DFT results

Calculations on MnSi2 (manganese disilicide) (P4/mmm) with HSE06 yield a density of electronic states g(E) within roughly 0.2 eV on either side of the Fermi level of 0.133 states/eV per atom, an electron spin polarization in an energy window around E_F of -67.88 % and a maximum atom-resolved spin moment of 1.038 μB.

In the lab, ZnSiAs2 (I-42d) shows a band gap of 1.75 eV. With GW (G0W0 from r2SCAN), we obtain for chalcopyrite zinc silicon arsenide (I-42d) a computed energy band gap of 1.68 eV.

With HSE06, we obtain for PtCuPTe2 (Cmc2_1) a density of electronic states g(E) within roughly 0.2 eV on either side of the Fermi level of 0.109 states/eV per atom.

Calculations on Ba2IrCu (R3m) (at 2 GPa) with PBEsol yield a density of electronic states g(E) within roughly 0.2 eV on either side of the Fermi level of 0.396 states/eV per atom.

With PBEsol, we obtain for YGe2 (Fddd) a cell volume per atom of 21.1 Å3/atom.

Measurements on unstrained SiC (3-layer polytype, F-43m) find a highest zone-centre phonon of 795 cm⁻¹ (Raman). With HSE06, we obtain for SiC (silicon carbide) (P3m1) (ε_biax = -1.5% in the (11-20) plane) (remark: without LO-TO splitting) an ω_max(Γ) of 990 cm-1.

With PET-OMAD-S (machine-learned potential), we obtain for RbKLiRhH6 (P3m1) a ΔH_f of -0.43 eV atom⁻¹.

With r2SCAN, we obtain for Li2TlPO4 (I-42m) a lowest zone-center optical phonon frequency (negative if imaginary) of 52.94 cm-1.

Calculations on Zr3SSe5 (P3m1) with rVV10 yield a cell volume per atom of 25.5 Å3/atom.

With PBEsol, we obtain for TlPbGaF6 (P3) a lowest zone-center optical phonon frequency (negative if imaginary) of 54.10 cm-1.

With MVS, we obtain for Ba2LaNbO6 (R-3) (using the Ba2LaBiO6 cell parameters) a computed energy band gap of 3.70 eV.

Calculations on Ta3In (P4/mmm) with PBEsol (remark: without LO-TO splitting) yield an ω_max(Γ) of 184 cm-1.

Calculations on Sr2LuSbO6 (C2/m) with PBEsol yield a shear modulus (VRH average) of 72.01 GPa, a modulus of elasticity (Hill average) of 185.7 GPa, a VRH Poisson's ratio of 0.289, a polycrystalline longitudinal sound velocity of 5.925 km/s and a polycrystalline shear wave velocity of 3.227 km/s.

With LDA+SOC, we obtain for Fr2CsH3 (I4/mmm) (remark: without LO-TO splitting) an ω_max(Γ) of 622 cm-1.

With r2SCAN-L, we obtain for HfTi2Pt9 (P-3m1) (remark: doubtful: it includes the strain energy of another functional's geometry) an E_mix (ref. TiPt3 and HfPt3, both Pm-3m) of 6.228 meV per atom.

With HSE06, we obtain for YZnGa5 (P4/mmm) a cell volume per atom of 19.2 Å3/atom.

With LDA+U, we obtain for BaMgC2O6 (R-3) a computed minimum direct band gap of 4.185 eV.

With PBE0, we obtain for Fr2PI3Br2 (Cm) a shear modulus (VRH average) of 3.69 GPa, a modulus of elasticity (Hill average) of 9.33 GPa, a frequency of the highest optical mode at Γ in the computed cell of 381.2 cm-1, an E_mix (ref. Fr2PBr5 and Fr2PI5, both I4mm) of 3.724 meV per atom, a VRH Poisson's ratio of 0.265 and a polycrystalline longitudinal sound velocity of 1.627 km/s.

Calculations on HfVSn (I4/mmm) with r2SCAN yield a computed energy band gap of 0.00 eV.

Measurements on unstrained V2O3 (R-3c) find an ordered moment of 1.2 μB (for V). Calculations on corundum vanadium sesquioxide (ε_biax = -1% in the (10-10) plane) with optB88-vdW+U yield a density of electronic states g(E) within roughly 0.2 eV on either side of the Fermi level of 0.151 states/eV per atom, an electron spin polarization in an energy window around E_F of 100 % and a maximum atom-resolved spin moment of 1.922 μB.

Calculations on Zn5Ag (P4/mmm) with PET-OMat-S (machine-learned potential) yield a ΔH_f of -0.01 eV atom⁻¹.

With SevenNet-l3i5 (machine-learned potential), we obtain for Be3Zn3S2Se4 (Cm) a ΔH_f of -0.78 eV atom⁻¹.

Calculations on CaNi2InZn2 (P-3m1) with HSE06 yield a bulk modulus K of 65 GPa.

Calculations on Pd2AgSn (Fm-3m) with PBEsol yield a C44 of 71.86 GPa and a VRH Poisson's ratio of 0.426.

Calculations on BaCuSn (P6_3/mmc) with MACE-MPA-0 (machine-learned potential) (remark: without LO-TO splitting) yield an ω_max(Γ) of 149 cm-1.

Calculations on Zn3CdBi2P2N8 (P1) (using the Zn3CdIn2P2N8 cell parameters) with PBEsol yield a lowest zone-center optical phonon frequency (negative if imaginary) of 46.47 cm-1.

Calculations on Na5F4Br (I4/m) with r2SCAN yield a computed energy band gap of 5.84 eV.

With HSE06, we obtain for Al2PAs (P-4m2) (at 1 GPa) a computed energy band gap of 1.91 eV.

Calculations on NbWTiC3 (P3m1) with HISS+SOC yield a cell volume per atom of 13.0 Å3/atom.

Calculations on chalcopyrite magnesium germanium arsenide with PBEsol yield a frequency of the highest optical mode at Γ in the computed cell of 287.7 cm-1.

With HSE06, we obtain for Nb3Pt2 (I4/mmm) a bulk modulus K of 238 GPa.

Calculations on ZnNbCu4 (F-43m) (using the MgNbCu4 cell parameters) with PBEsol yield a density of electronic states g(E) within roughly 0.2 eV on either side of the Fermi level of 0.875 states/eV per atom.